Calculated properties

Within DFT-PBEsol, AlInO₃ in C2/m, monoclinic is found to have a mean atomic volume of 11.9 Å³/atom.
Experiment gives Ba3SiO5 (I4/mcm) a volume of 16.62 Å³/atom (diffraction). Ba₃SiO₅ in I4/mcm, tetragonal was studied in SevenNet-0 (machine-learned potential), where its mean atomic volume equals 17.3 Å³/atom.
Within DFT-PBEsol, PbMg in Pmma, orthorhombic is found to have a mean atomic volume of 25.2 Å³/atom.
In the lab, TaLuO4 (P2/c) shows a volume of 11.92 Å³/atom (diffraction). TaLuO₄ in C2/m, monoclinic was studied in SevenNet-0 (machine-learned potential), where its mean atomic volume equals 15.0 Å³/atom.
Al₅Co₄Nb₃ in Pm, monoclinic was studied in DFT (r2SCAN), where its mean atomic volume equals 13.8 Å³/atom.
Within PET-OMat-S+D3(BJ) (machine-learned potential), BiInSe3 in C2/m is found to have a mean atomic volume of 26.6 Å³/atom.
Within DFT-PBEsol, AlCo3 in Pm-3m is found to have a mean atomic volume of 11.0 Å³/atom.
Experiment gives PtTe (R-3m) a volume of 22.65 Å³/atom (diffraction). PtTe in R3̄m, rhombohedral was studied in r2SCAN+rVV10, where its mean atomic volume equals 23.1 Å³/atom.
Experimentally, BiZn (P63mc) has a volume of 33.44 Å³/atom (diffraction). Within PET-OMAD-S (machine-learned potential), BiZn in Pbca, orthorhombic is found to have a mean atomic volume of 26.2 Å³/atom.
As measured, NbNaO3 (Pbcm) has a volume of 11.88 Å³/atom (diffraction). T2-phase NbNaO₃ was studied in MACE-MPA-0 (machine-learned potential), where its mean atomic volume equals 12.5 Å³/atom.
Within PET-OMat-S (machine-learned potential), VTaTeSe₇ in P1, triclinic is found to have a mean atomic volume of 23.0 Å³/atom.
SnSi₇C₈ in F4̄3m, cubic was studied in DFT (r2SCAN), where its mean atomic volume equals 11.0 Å³/atom.
Experimentally, MoP (P-6m2) has a volume of 14.35 Å³/atom (diffraction). MoP in P-6m2 was studied in PET-OMat-S (machine-learned potential), where its mean atomic volume equals 14.5 Å³/atom.
When AgBr (Fm-3m) is measured, the volume is 24.07 Å³/atom (diffraction). B1 AgBr was studied in GFN1-xTB (tight binding), where its mean atomic volume equals 25.1 Å³/atom.
La₄N₂S₃ in Pnnm, orthorhombic was studied in r2SCAN+D3(BJ), where its mean atomic volume equals 23.3 Å³/atom.
CSi₃ in P2/m, monoclinic was studied in optB88-vdW, where its mean atomic volume equals 15.3 Å³/atom.
Within DFT (LDA), FeSi-type CoGe is found to have a mean atomic volume of 11.6 Å³/atom.
Experimentally, LuAsO4 (I41/amd) has a volume of 12.53 Å³/atom (diffraction). Within PET-OMat-S (machine-learned potential), LuAsO₄ in I4₁/amd, tetragonal is found to have a mean atomic volume of 12.8 Å³/atom.
Within DFT-PBEsol, ZnMnCdMg₃O₆ in Cm, monoclinic is found to have a mean atomic volume of 12.7 Å³/atom.
Experimentally, Hf2CuNaSe5 (Cmcm) has a volume of 23.10 Å³/atom (diffraction). Within DFT-PBE, Hf₂CuNaSe₅ in Cmcm, orthorhombic is found to have a mean atomic volume of 24.4 Å³/atom.
In experiments on V3B4 (Immm), the volume is 8.52 Å³/atom (diffraction). V₃B₄ in Immm, orthorhombic was studied in PET-MAD-S 1.6 (machine-learned potential), where its mean atomic volume equals 8.4 Å³/atom.
Within optB88-vdW, Pt₆GeGa₂ in P6̄, hexagonal is found to have a mean atomic volume of 16.0 Å³/atom.
Measurements on NiS2 (Pa-3) find a volume of 15.24 Å³/atom (135 K, diffraction). Within PET-OMat-S (machine-learned potential), NiS2 in Pnma is found to have a mean atomic volume of 15.4 Å³/atom.
In the lab, In2Pt (Fm-3m) shows a volume of 21.37 Å³/atom (diffraction). Within PET-OMAD-S (machine-learned potential), fluorite-type In₂Pt is found to have a mean atomic volume of 21.6 Å³/atom.
When PdHfSi (Pnma) is measured, the volume is 16.05 Å³/atom (diffraction). PdHfSi in Pnma, orthorhombic was studied in DFT-PBEsol, where its mean atomic volume equals 15.7 Å³/atom.
InGa2As3 in P3m1 was studied in DFT-PBE, where its mean atomic volume equals 25.8 Å³/atom.
ReMo₂TiS₈ in Pmm2, orthorhombic was studied in r2SCAN+D3(BJ), where its mean atomic volume equals 17.8 Å³/atom.
As measured, CuAl2 (I4/mcm) has a volume of 14.96 Å³/atom (diffraction). CuAl₂ in C2/m, monoclinic was studied in PET-MAD-S 1.6 (machine-learned potential), where its mean atomic volume equals 14.2 Å³/atom.
Ni₃Pd₂ in Immm, orthorhombic was studied in DFT-PBE, where its mean atomic volume equals 12.8 Å³/atom.
Within MACE-MPA-0 (machine-learned potential), Zn₃Cd₂MgO₆ in P31m, trigonal is found to have a mean atomic volume of 13.8 Å³/atom.
Within DFT-PBE, ScYN₂ in P4/mmm, tetragonal is found to have a mean atomic volume of 13.2 Å³/atom.
Mg3ZnS2Se2 in Fmm2 was studied in DFT-PBEsol, where its mean atomic volume equals 23.4 Å³/atom.